Computed values

1. rhombohedral Y3LaCa3Te8 [R-3m, #166]: DFT-r2SCAN cell parameter a 8.823 Å, c-axis length 21.91 Å
2. tetragonal Ni2Hf2Mg [P4/mbm, #127]: DFT-r2SCAN cell parameter a 7.249 Å, c-axis length 3.171 Å, density 9.939 g/cm3, average nearest-neighbor distance 2.671 Å, minimum interatomic distance 2.596 Å
3. β-magnesium molybdate, tin dopant on a molybdenum site (SnMo) (site 2 of 2), 1 of 4 replaced: DFT-r2SCAN cell parameter a 10.23 Å, unit cell dimension b 9.304 Å, c-axis length 7.021 Å, mean distance between the dopant and its 4 nearest neighbours 1.967 Å, lattice volume change on a per-atom basis -1.364 %
4. rhombohedral Pt2CoRh [R-3m, #166]: DFT-PBEsol cell parameter a 2.700 Å, c-axis length 26.01 Å, density 16.75 g/cm3, average nearest-neighbor distance 2.620 Å, minimum interatomic distance 2.594 Å
5. MgGaAlSe2Te2 [P1], Br substituting for Se (site 1 of 2), 1 in 10: DFT-HSE06 cell parameter a 5.995 Å, unit cell dimension b 6.088 Å, c-axis length 7.092 Å, mean distance between the dopant and its 3 nearest neighbours 2.730 Å, lattice volume change on a per-atom basis 1.977 %
6. cubic Si4Sn3Ge [P-43m, #215], gallium dopant on a silicon site (GaSi), doped with 6.25% gallium: DFT-r2SCAN cell parameter a 5.905 Å, mean distance between the dopant and its 4 nearest neighbours 2.570 Å, lattice volume change on a per-atom basis 0.320 %
7. trigonal Ga4CoRuSc3 [P3, #143]: DFT-r2SCAN cell parameter a 7.227 Å, c-axis length 3.243 Å
8. monoclinic Mo3WSe7Te [Pm, #6]: r2SCAN+D3(BJ) cell parameter a 5.761 Å, unit cell dimension b 3.328 Å, c-axis length 13.23 Å
9. RbKNaSb [P-3m1]: DFT-HSE06 cell parameter a 5.675 Å, c-axis length 11.39 Å
10. orthorhombic CoAsS (cobalt sulfarsenide) [Pmn2_1, #31]: DFT-r2SCAN cell parameter a 3.467 Å, unit cell dimension b 4.584 Å, c-axis length 5.547 Å
11. Zr2PdNiCu2In2 [P-4m2]: DFT-r2SCAN cell parameter a 4.514 Å, c-axis length 6.461 Å
12. orthorhombic Al4CuAg2 [Imm2, #44]: DFT-r2SCAN cell parameter a 2.815 Å, unit cell dimension b 3.863 Å, c-axis length 19.96 Å, density 5.924 g/cm3, average nearest-neighbor distance 2.718 Å, minimum interatomic distance 2.650 Å
13. α-GeSe [Pnma], S substituting for Se, 1 in 16: r2SCAN+rVV10 cell parameter a 10.97 Å, unit cell dimension b 3.781 Å, c-axis length 4.558 Å, mean distance between the dopant and its 3 nearest neighbours 2.437 Å, lattice volume change on a per-atom basis -0.572 %
14. hexagonal W5Nb2C2N5 [P-6m2, #187], phosphorus dopant on a nitrogen site (PN) (site 3 of 3), doped with 20% phosphorus: DFT-r2SCAN cell parameter a 2.950 Å, c-axis length 20.46 Å, mean distance between the dopant and its 6 nearest neighbours 2.412 Å, lattice volume change on a per-atom basis 5.373 %
15. C15 NbCo2 [Fd-3m], Hf substituting for Nb, 1 in 8: DFT-r2SCAN (remark: doubtful: the cells may be in different spin or electronic states, so their differences needn't come from the stated change) cell parameter a 6.785 Å, mean distance between the dopant and its 16 nearest neighbours 2.861 Å, lattice volume change on a per-atom basis 5.267 %
16. tetragonal Ca8As5P [I-4, #82], silicon dopant on an arsenic site (SiAs) (site 1 of 2), 1 of 10 replaced: DFT-r2SCAN cell parameter a 8.928 Å, c-axis length 8.860 Å, mean distance between the dopant and its 8 nearest neighbours 3.209 Å, lattice volume change on a per-atom basis 0.628 %
17. orthorhombic Rh2V [Fmmm, #69]: DFT-r2SCAN cell parameter a 3.839 Å, unit cell dimension b 3.845 Å, c-axis length 11.02 Å, density 10.48 g/cm3, average nearest-neighbor distance 2.587 Å, average distance from V to its 12 nearest neighbors 2.631 Å
18. hexagonal CoNbGe [P6_3mc, #186]: DFT-r2SCAN cell parameter a 4.010 Å, c-axis length 6.240 Å, density 8.578 g/cm3, average nearest-neighbor distance 2.437 Å, minimum interatomic distance 2.416 Å
19. tetragonal Sn3Pd12Pt [P4/mmm, #123]: DFT-r2SCAN cell parameter a 4.018 Å, c-axis length 15.62 Å
20. monoclinic AgSrO2 [C2/m, #12], gold dopant on a silver site (AuAg) (10-fold site), 1 of 6 replaced: DFT-r2SCAN cell parameter a 7.168 Å, unit cell dimension b 9.628 Å, c-axis length 3.589 Å, mean distance between the dopant and its 2 nearest neighbours 2.022 Å, lattice volume change on a per-atom basis 0.469 %
21. tetragonal PdPtCa2 [P4/mmm, #123], zinc dopant on a palladium site (ZnPd), 1 of 8 replaced: DFT-r2SCAN cell parameter a 4.921 Å, c-axis length 3.524 Å, mean distance between the dopant and its 8 nearest neighbours 3.082 Å, lattice volume change on a per-atom basis 0.758 %
22. monoclinic PaCs2F7 [C2/c, #15]: DFT-PBEsol cell parameter a 14.39 Å, unit cell dimension b 7.254 Å, c-axis length 8.295 Å [measured: a = 14.937, b = 7.27, c = 8.266 Å (X-ray diffraction, on the paper's own axes)]
23. tetragonal SnIrMg [P4/nmm, #129]: DFT-PBEsol cell parameter a 4.265 Å, c-axis length 6.348 Å, density 9.640 g/cm3, average nearest-neighbor distance 2.728 Å, average distance from Ir to its 12 nearest neighbors 2.828 Å
24. monoclinic MoTa3As4P4 [Cm, #8]: DFT-r2SCAN cell parameter a 9.070 Å, unit cell dimension b 3.363 Å, c-axis length 13.29 Å